Computed values

We ran PBE on HfZr3Se8 (C2/m) and found that its crystallographic density D$_{x}$ is 6.708 g cm⁻³, its mean nearest-neighbour distance is 2.690 Å, its cell parameter a is 15.74 Å, its cell parameter along the b axis is 5.019 Å, its lattice constant c is 6.797 Å and its conventional-cell β is 92.14 deg.

When Fe2GeS4 (Fd-3m) (-1.6% biaxial strain in the (001) plane) is calculated with PBEsol, the crystallographic density D$_{x}$ is 4.741 g cm⁻³, the mean nearest-neighbour distance is 2.250 Å, the minimum first-shell coordination distance d$_{min}$ of S is 2.230 Å, the longest S bond length in the first coordination shell is 2.366 Å and the strain perpendicular to the (001) plane is 1.559 %.

We ran PBE on TiTaNbIr$_{9}$ (P4mm, tetragonal) and found that its crystallographic density D$_{x}$ is 19.04 g cm⁻³, its mean nearest-neighbour distance is 2.754 Å, its cell parameter a is 3.908 Å, its lattice constant c is 11.71 Å and its average nearest-neighbor distance at the 12-coordinate Ir site is 2.763 Å.

We ran PBE on NiGe (P63/mmc) and found that its crystallographic density D$_{x}$ is 7.658 g cm⁻³, its mean nearest-neighbour distance is 2.442 Å, its cell parameter a is 3.650 Å, its lattice constant c is 4.936 Å and its minimum pair distance r$_{min}$ around Ni sites is 2.442 Å.

We ran LDA on B1 PbSe and found that its crystallographic density D$_{x}$ is 8.619 g cm⁻³, its mean nearest-neighbour distance is 3.021 Å, its cell parameter a is 6.042 Å and its average nearest-neighbor distance at the 6-coordinate Pb site is 3.021 Å. Experiment gives it a density of 8.2 g/cm³ (clausthalite) and a = 6.147 Å (300 K).

We ran r²SCAN on Nb$_{5}$C$_{2}$N$_{3}$ (C2/m, monoclinic) and found that its crystallographic density D$_{x}$ is 8.031 g cm⁻³, its mean nearest-neighbour distance is 2.187 Å, its cell parameter a is 9.937 Å, its cell parameter along the b axis is 4.419 Å, its lattice constant c is 7.045 Å and its conventional-cell β is 134.8 deg.

When Ge$_{2}$BiGaSe$_{5}$ (P3m1, trigonal) is calculated with rev-vdW-DF2, the crystallographic density D$_{x}$ is 6.285 g cm⁻³, the mean nearest-neighbour distance is 2.751 Å, the cell parameter a is 3.964 Å, the lattice constant c is 15.89 Å and the mean first-shell distance at the Se site is 2.820 Å.

We ran PBEsol on TlGaPAs (Ima2, orthorhombic) and found that its crystallographic density D$_{x}$ is 6.365 g cm⁻³, its mean nearest-neighbour distance is 2.466 Å, its cell parameter a is 8.203 Å, its cell parameter along the b axis is 8.212 Å and its lattice constant c is 11.77 Å.

When HfWO$_{5}$ (Pmn2$_{1}$, orthorhombic) is calculated with PBE, the crystallographic density D$_{x}$ is 7.223 g cm⁻³, the mean nearest-neighbour distance is 1.903 Å, the cell parameter a is 3.861 Å, the cell parameter along the b axis is 3.947 Å, the lattice constant c is 13.35 Å and the mean first-shell distance at the Hf site is 1.984 Å.

We ran PBEsol on ordered PbHf$_{0.5}$Ti$_{0.5}$O$_{3}$ (P4mm, tetragonal) and found that its crystallographic density D$_{x}$ is 9.151 g cm⁻³, its mean nearest-neighbour distance is 2.039 Å, its cell parameter a is 5.628 Å and its average nearest-neighbor distance at the 6-coordinate Hf site is 2.085 Å.

We ran PBEsol on In$_{2}$Ga$_{2}$P$_{3}$Bi (Cm, monoclinic) and found that its crystallographic density D$_{x}$ is 5.521 g cm⁻³, its mean nearest-neighbour distance is 2.459 Å, its cell parameter a is 13.86 Å, its cell parameter along the b axis is 4.090 Å, its lattice constant c is 7.231 Å and its conventional-cell β is 99.98 deg.

We ran rVV10 on Ge$_{2}$Sc$_{2}$Te$_{5}$ (P-3m1, trigonal) and found that its crystallographic density D$_{x}$ is 5.414 g cm⁻³, its mean nearest-neighbour distance is 2.957 Å, its cell parameter a is 4.235 Å, its lattice constant c is 17.25 Å and its average nearest-neighbor distance at the 6-coordinate Sc site is 2.987 Å.

When trigonal RuPtNiSi6 (#156) is calculated with PBE, the crystallographic density D$_{x}$ is 6.443 g cm⁻³, the mean nearest-neighbour distance is 2.401 Å, the cell parameter a is 3.966 Å, the lattice constant c is 9.903 Å and the average nearest-neighbor distance at the 8-coordinate Pt site is 2.502 Å.

When ordered GaP$_{0.5}$As$_{0.25}$Sb$_{0.25}$ (Cm, monoclinic) is calculated with PBEsol, the crystallographic density D$_{x}$ is 4.928 g cm⁻³, the mean nearest-neighbour distance is 2.400 Å, the cell parameter a is 13.25 Å, the cell parameter along the b axis is 4.003 Å, the lattice constant c is 6.935 Å and the conventional-cell β is 100.1 deg.

We ran PBEsol on NbHfCN (R3m, rhombohedral) and found that its crystallographic density D$_{x}$ is 10.97 g cm⁻³, its mean nearest-neighbour distance is 2.228 Å, its cell parameter a is 3.164 Å, its lattice constant c is 15.58 Å and its average nearest-neighbor distance at the 6-coordinate Nb site is 2.234 Å.

We ran r²SCAN on Y$_{3}$ScGa$_{2}$N$_{6}$ (Pmmm, orthorhombic) and found that its crystallographic density D$_{x}$ is 5.801 g cm⁻³, its mean nearest-neighbour distance is 2.323 Å, its cell parameter a is 3.318 Å, its cell parameter along the b axis is 4.662 Å, its lattice constant c is 9.903 Å and its average nearest-neighbor distance at the 6-coordinate Ga site is 2.334 Å.

When CaSO$_{4}$ (F-43m, cubic) (uniaxially strained by +0.5% along [001]) is calculated with PBEsol, the crystallographic density D$_{x}$ is 1.494 g cm⁻³, the mean nearest-neighbour distance is 1.595 Å, the minimum first-shell coordination distance d$_{min}$ of S is 1.477 Å, the longest S bond length in the first coordination shell is 1.477 Å and the ⟨ε$_{⊥}$⟩ is -0.236 %. Experimentally, unstrained CaSO4 (anhydrite, Cmcm) has a density of 2.9 g/cm³ (given as specific gravity).

When GeSnO$_{3}$ (Pm-3m, cubic) is calculated with PBEsol, the crystallographic density D$_{x}$ is 6.166 g cm⁻³, the mean nearest-neighbour distance is 2.171 Å, the cell parameter a is 4.009 Å and the average nearest-neighbor distance at the 6-coordinate Sn site is 2.005 Å.

When NbTi$_{3}$O$_{8}$ (Cmmm, orthorhombic) is calculated with PBEsol, the crystallographic density D$_{x}$ is 4.710 g cm⁻³, the mean nearest-neighbour distance is 1.964 Å, the cell parameter a is 6.557 Å, the cell parameter along the b axis is 6.609 Å, the lattice constant c is 5.930 Å and the average nearest-neighbor distance at the 6-coordinate Ti site is 1.974 Å.

We ran PBEsol on MnHgSSe (P3m1, trigonal) and found that its crystallographic density D$_{x}$ is 6.110 g cm⁻³, its mean nearest-neighbour distance is 2.444 Å, its cell parameter a is 4.144 Å, its lattice constant c is 6.699 Å and its average nearest-neighbor distance at the 4-coordinate Mn site is 2.479 Å.

When LiBeAs (P6$_{3}$/mmc, hexagonal) is calculated with PBE, the crystallographic density D$_{x}$ is 3.207 g cm⁻³, the mean nearest-neighbour distance is 2.419 Å, the cell parameter a is 3.777 Å, the lattice constant c is 7.619 Å and the average nearest-neighbor distance at the 3-coordinate As site is 2.180 Å. Experiment gives LiBeAs (ZrSiS type, P4/nmm) a density of 3.41 g/cm³ (single crystal).

When tetragonal YOCl is calculated with PBE, the crystallographic density D$_{x}$ is 4.515 g cm⁻³, the mean nearest-neighbour distance is 2.531 Å, the cell parameter a is 3.909 Å, the lattice constant c is 6.755 Å and the average nearest-neighbor distance at the 4-coordinate Y site is 2.251 Å. Experimentally, it has a = 3.903, c = 6.597 Å (PbFCl type).

We ran PBEsol on WSO$_{6}$ (P4/mmm, tetragonal) and found that its crystallographic density D$_{x}$ is 5.755 g cm⁻³, its mean nearest-neighbour distance is 1.692 Å, its cell parameter a is 4.939 Å, its lattice constant c is 3.690 Å and its average nearest-neighbor distance at the 6-coordinate S site is 1.682 Å.

We ran rVV10 on ordered W$_{0.75}$Mo$_{0.25}$Se$_{2}$ (P-6m2, hexagonal) and found that its crystallographic density D$_{x}$ is 8.285 g cm⁻³, its mean nearest-neighbour distance is 2.572 Å, its cell parameter a is 3.353 Å, its lattice constant c is 26.34 Å and its average nearest-neighbor distance at the 3-coordinate Se site is 2.572 Å.

We ran PBEsol on PdCoGeSi (Pm) and found that its crystallographic density D$_{x}$ is 8.176 g cm⁻³, its mean nearest-neighbour distance is 2.332 Å, its cell parameter a is 5.421 Å, its cell parameter along the b axis is 3.289 Å, its lattice constant c is 6.062 Å and its conventional-cell β is 90.49 deg.

We ran PBE on CsGeI$_{3}$ (R3m, rhombohedral) and found that its crystallographic density D$_{x}$ is 4.307 g cm⁻³, its mean nearest-neighbour distance is 3.086 Å, its cell parameter a is 8.500 Å, its lattice constant c is 10.84 Å and its mean first-shell distance at the I site is 2.795 Å. Experiment gives CsGeI3 (R3m) a = 8.358, c = 10.61 Å (293 K, diffraction).

When FePb$_{2}$TaO$_{6}$ (Fm-3m, cubic) is calculated with PBEsol, the crystallographic density D$_{x}$ is 9.776 g cm⁻³, the mean nearest-neighbour distance is 2.153 Å, the cell parameter a is 7.977 Å and the average nearest-neighbor distance at the 6-coordinate Fe site is 2.005 Å.

We ran PBEsol on WPN$_{3}$ (Amm2, orthorhombic) and found that its crystallographic density D$_{x}$ is 6.402 g cm⁻³, its mean nearest-neighbour distance is 1.710 Å, its cell parameter a is 2.755 Å, its cell parameter along the b axis is 5.341 Å, its lattice constant c is 9.055 Å and its average nearest-neighbor distance at the 5-coordinate W site is 2.014 Å.

When Ir3Al4 (C2/m) is calculated with PBE (remark: doubtful: the cell's symmetry or starting geometry may have kept it from a lower structure), the crystallographic density D$_{x}$ is 9.331 g cm⁻³, the mean nearest-neighbour distance is 2.529 Å, the cell parameter a is 12.04 Å, the cell parameter along the b axis is 4.124 Å, the lattice constant c is 5.061 Å and the conventional-cell β is 104.3 deg.

When La2PN (P4/mmm) is calculated with PBE, the crystallographic density D$_{x}$ is 5.694 g cm⁻³, the mean nearest-neighbour distance is 2.862 Å, the cell parameter a is 4.047 Å, the lattice constant c is 5.746 Å and the average nearest-neighbor distance at the 6-coordinate P site is 2.866 Å.

When FeCo$_{2}$PtB$_{4}$ (Pm, monoclinic) is calculated with PBEsol, the crystallographic density D$_{x}$ is 10.29 g cm⁻³, the mean nearest-neighbour distance is 1.969 Å, the cell parameter a is 3.966 Å, the cell parameter along the b axis is 3.130 Å, the lattice constant c is 5.361 Å and the conventional-cell β is 92.24 deg.

We ran PBE+D3(BJ) on trigonal Re4S3Se2Te3 (P3m1) and found that its crystallographic density D$_{x}$ is 9.701 g cm⁻³, its mean nearest-neighbour distance is 2.517 Å, its cell parameter a is 3.275 Å, its lattice constant c is 25.46 Å and its average nearest-neighbor distance at the 6-coordinate Re site is 2.548 Å.